Computed values

Crystal  Symmetry  System  Method  Remark  Result  observed
C7H8N4Te  P2_1, monoclinic  -1% (010) biaxial strain  LAK  doubtful  effective mass of electrons 4.91 mₑ  -
Nb2Co7  C2/m, monoclinic  -  DFT-PBEsol  -  mean atomic volume 11.6 Å^3/atom  -
Heusler FeCo2Ge  -  -  DFT-r2SCAN  -  formation energy -0.24 eV atom⁻¹  formation enthalpy = -46.39 kJ/mol (powder, 298 K, high-temperature direct synthesis calorimetry)
RbNiO6I  P312, trigonal  -  DFT-PBEsol  doubtful: two programs disagree under PBEsol  reflectance (589 nm) 22.93 %; extinction coefficient κ (λ = 589 nm) 0.829; refractive index at 193 nm 1.329  -
CoAgSn6  R-3, rhombohedral  -  HISS+SOC  -  theoretical band-gap energy 0.00 eV  -
ε-indium sulphide  -  under +1.8% shear between [11-20] and [1-100]  BEEF-vdW  -  directionally averaged hole effective mass (harmonic mean) 0.716 mₑ  -
Mg3Be2Se2Te3  Imm2, orthorhombic  -  DFT-r2SCAN  -  mean atomic volume 26.2 Å^3/atom  -
YSeH  P-6m2, hexagonal  -  DFT-HSE06  -  theoretical direct gap Eg,dir 2.752 eV; median of the energy distribution of optical transitions 6.188 eV  -
C5H4P2O3Te2  P-1  -  rVV10  -  theoretical band-gap energy 0.88 eV  -
RhNiCu2Al4  Immm, orthorhombic  -  DFT-PBEsol  -  isotropic aggregate VP 6.264 km s⁻¹; vt (polycrystal) 3.295 km s⁻¹; Debye temperature ΘD from the average sound velocity 470.8 K  -
Ti6MnCo  Pmmm, orthorhombic  -  DFT-r2SCAN  -  volumetric mass density 5.537 g cm⁻³; average nearest-neighbor distance 2.630 Å  -
CsPH  C2/m, monoclinic  -  DFT-r2SCAN  -  theoretical direct gap Eg,dir 0.930 eV  -
Sr3Rh7Cu2  R-3m, rhombohedral  at 2.5 GPa  PBEsol+DMFT  -  theoretical band-gap energy 0.00 eV  -
Ca3MgC6  Pm, monoclinic  -  DFT-PBEsol  -  formation energy -0.04 eV atom⁻¹  -
HfMn2AsP  P4/nmm, tetragonal  -  DFT-r2SCAN  doubtful: the cells may be in different spin or electronic states, so their differences needn't come from the stated change  energy difference ΔE with respect to the P4/mmm ordered configuration -131.7 meV/atom  -
CsCdGaP2  C2/m, monoclinic  -  r2SCAN+D3(BJ)  doubtful: it includes the strain energy of another functional's geometry  formation energy -0.37 eV atom⁻¹  -
C20H16  P-1, triclinic  at 1.5 GPa  HISS  doubtful  effective mass of electrons 3.27 mₑ  -
indium monoselenide  -  nanosheet, uniaxial strain εxx = +0.8%, x ∥ shortest lattice vector  vdW-DF-C09  -  effective mass of electrons 0.18 mₑ  -
Hf2Cu2PbSiAs2  P-4m2, tetragonal  lattice parameters set to Hf2Cu2GeSiAs2 values  DFT-r2SCAN  -  average nearest-neighbor distance 2.568 Å; ⟨d⟩ from the Pb site to its 8 NNs 2.750 Å  -
BaSrPCl  R3m, rhombohedral  -  DFT-r2SCAN  -  second-order elastic constant C33 42.93 GPa; second-order elastic constant C44 18.75 GPa; Poisson's ratio νH in the Hill approximation 0.254; isotropic aggregate VP 3.915 km s⁻¹; vt (polycrystal) 2.247 km s⁻¹; Debye temperature ΘD from the average sound velocity 232.2 K  -
VFeCoNi  Pmmm, orthorhombic  lattice parameters set to VRuCoNi values  DFT-PBEsol  doubtful  local orbital moment on the most magnetic species 0.051 Bohr magnetons  -
KNaCdSnS4  I-4, tetragonal  I-4 chemical order, 33% hetero-pairs  DFT-PBEsol  -  volumetric mass density 3.303 g cm⁻³; average nearest-neighbor distance 2.520 Å; length of lattice vector a 7.003 Å; lattice constant c 25.92 Å  -
CaB2Se4  I4/m, tetragonal  -  DFT-PBEsol  without LO-TO splitting  highest phonon wavenumber at q = 0 (without LO–TO splitting) 702 1/cm  -
Ti4RuPd  P4/mmm, tetragonal  -  MACE-MPA-0 (machine-learned potential)  -  formation energy -0.49 eV atom⁻¹  -